Calculated properties

GGA-PBEsol gives A15 InNb3 a V/N of 18 Å^3/atom. Experiment gives InNb3 (Pm-3n) a volume of 18.64 Å³/atom (diffraction).
PW91 gives Nb2Mo4IrPt (space group Pm, no. 6) (remark: doubtful: it includes the strain energy of another functional's geometry) an E_f of -0.2 eV atom⁻¹.